Calculated properties

Compound, Space group, System, Theory, Calculated VBM–CBM gap [eV], lab value
Fe2PtAl3, P4/mmm, +2% axial strain along [100] at fixed cross-section, HSEsol, 0.00, -
LaOs2, Fd-3m, in the unit cell of UOs2, r2SCAN meta-GGA, 0.00, "unstrained LaOs2 (C15, Fd-3m): band gap 0 eV (a metal, no gap)"
L10 NiPt, -, [001]–[100] shear strain: +4.5%, r²SCAN+SOC, 0.00, "unstrained Pt0.5Ni0.5 (alloy, disordered fcc, Fm-3m): band gap 0 eV (a metal, no gap)"
Ge3Si3C2, Pmm2, "ε_[001] = -1.2%, uniaxial", HSE06 hybrid DFT, 0.51, -
C52H46Se4, P-1, -, HSE06+D3, 2.71, -
GaAlO3, Pnma, -, HSE06 hybrid DFT, 4.61, "GaAlO3 (alloy, R-3c): band gap 6.45 eV (film, XPS energy-loss onset)"
PbB2S4, I422, in the unit cell of PbB2Se4, RS-DDH, 2.97, -
CaZnGe2O6, R-3, -, HSE06 hybrid DFT, 5.05, -
Cd2HgZnSeTe3, Pmm2, -, HSE06 hybrid DFT, 1.04, -
InB4P4Sb, Imm2, -, r2SCAN meta-GGA, 0.00, -
MgZn4S2Se3, R3m, -, evGW0@PBEsol, 2.87, -
NaCl-type cobalt mononitride, -, -, WC, 0.00, -
TiV3Sn2Ge2, P3m1, -, PBEsol+DMFT, 0.00, -
C16H6F4N2O2, P21/c, -, HISS, 1.91, -
V3Re5, P4/mmm, -, PBEsol+SOC, 0.00, -
beta-zinc pyrovanadate, C2/m, -, r2SCAN meta-GGA, 2.31, -